First-principles data

Within r2SCAN+rVV10, Pb2TeSe in R-3m is found to have a magnetization M of 0.00 μB per atom.
Within r2SCAN+U, AuCrO4 in P-1 is found to have a magnetization M of 0.00 μB per atom.
LaAu in Pm-3m was studied in DFT (r2SCAN), where its magnetization M equals 0.00 μB per atom.
Within DFT (r2SCAN), FeNi7 in Fm-3m is found to have a magnetization M of 1.00 μB per atom.
rutile rhodium dioxide was studied in DFT (r2SCAN) (remark: the magnetic order is undecided), where its magnetization M equals 0.24 μB per atom.
Within DFT (r2SCAN), Sr2La2MgMnO8 in Pmm2 is found to have a magnetization M of 0.00 μB per atom.
Within DFT (r2SCAN), orthorhombic gadolinium nickelate (remark: the magnetic order is undecided) is found to have a magnetization M of 1.60 μB per atom. When it is measured, the saturation moment per atom is 1.5 μB (powder, in a saturating field, 2 K, magnetization to 14 T).
Within DFT (r2SCAN), Ti2NbB4 in Imm2 is found to have a magnetization M of 0.00 μB per atom.
SrCaCu(PO4)2 in Cm was studied in r2SCAN+U, where its magnetization M equals 0.00 μB per atom.
CaZn2 in Imma was studied in DFT (r2SCAN), where its magnetization M equals 0.00 μB per atom.
Within DFT (r2SCAN), B20 rhodium silicide in P213 is found to have a magnetization M of 0.00 μB per atom.
Within r2SCAN+rVV10, Sr3B2S6 in C2/c is found to have a magnetization M of 0.00 μB per atom.
MgGaF5 in C2221 was studied in DFT (r2SCAN), where its magnetization M equals 0.00 μB per atom.
AgSn2Te3 in P-3m1 was studied in DFT (r2SCAN), where its magnetization M equals 0.00 μB per atom.
rock-salt manganese monoxide in Fm-3m was studied in hybrid DFT (HSE06), where its magnetization M equals 0.00 μB per atom.
Within DFT (r2SCAN), D023 MnPd3 in I4/mmm is found to have a magnetization M of 0.00 μB per atom.
Sr3GeBr2 in Immm was studied in DFT (r2SCAN), where its magnetization M equals 0.00 μB per atom.
Within DFT (r2SCAN), CaMgSi in Pnma is found to have a magnetization M of 0.00 μB per atom.
Within r2SCANh, K3FeO3 in C2/m is found to have a magnetization M of 0.00 μB per atom.
Within r2SCAN+U, Ti2GeO6 in Ibam is found to have a magnetization M of 0.00 μB per atom.
Within DFT (r2SCAN), DyTi2Ir2 in I4/mmm (remark: 4f moments left out) is found to have a magnetization M of 0.00 μB per atom.
TbFeAl4 in P21/m was studied in DFT (r2SCAN) (remark: 4f moments left out), where its magnetization M equals 0.00 μB per atom.
AgFe2InTe4 in I-42m was studied in r2SCAN+rVV10, where its magnetization M equals 0.00 μB per atom.
Within DFT (r2SCAN), Ba3Bi2TeO9 in P-3c1 is found to have a magnetization M of 0.00 μB per atom.
Ta2Ga in I4/mcm was studied in DFT (r2SCAN), where its magnetization M equals 0.00 μB per atom.
Within DFT (r2SCAN), Th8C7 in Fm-3m is found to have a magnetization M of 0.00 μB per atom.
Ba3CaP2Cl2 in Cm was studied in r2SCAN+rVV10, where its magnetization M equals 0.00 μB per atom.
Within DFT (r2SCAN), CuAl2-type Ta2Ni is found to have a magnetization M of 0.00 μB per atom.
Sm4InSe2 in Cmcm was studied in r2SCAN+rVV10 (remark: 4f moments left out; the magnetic order is undecided), where its magnetization M equals 0.12 μB per atom.
Sr2CaF6 in Immm was studied in DFT (r2SCAN), where its magnetization M equals 0.00 μB per atom.
Within DFT (r2SCAN), triclinic hilgardite (Ca2B5O9Cl·H2O) in P1 is found to have a magnetization M of 0.00 μB per atom.
Within r2SCAN+rVV10, CdAsP in Pna21 is found to have a magnetization M of 0.00 μB per atom.